cubic barium stannate (Pm$\bar{3}$m)
functional: HSEsol
Debye temperature θ$_{D}$: 529 K
measured: Debye temperature 497 K (cubic, single crystal, calorimetric, undoped, flux-grown, specific heat)

NiLuC$_{2}$ (Amm2)
functional: r2SCAN0
Debye temperature θ$_{D}$: 523 K
measured: NiLuC2 (monoclinic CDW superstructure, Cm): Debye temperature 500 K (single crystal, calorimetric, low temperature specific heat)